compound  symmetry  functional  volume [Å³/atom]  lab value
Cu2CdGeS4  Cmc21  r²SCAN  20  Cu2CdGeS4 (Pmn21): volume 19.85 Å³/atom (diffraction)
Mn3Br5  Pm  r2SCAN+U  28  -
ScMn2Ga  Pmmn  r²SCAN  16  -
NaBiTi2O6  R-3  r2SCAN+rVV10  13  -
Cs2PtI6  Fm-3m  HSEsol  41  volume 38.59 Å³/atom (diffraction)
Na2PdH3  Immm  r2SCANh  12  -
TlHgSbTe3  Cmc21  r2SCAN+rVV10  32  -
LiCoF4  Cc  r2SCAN+U  11  LiCoF4 (P21/c): volume 10.61 Å³/atom (diffraction)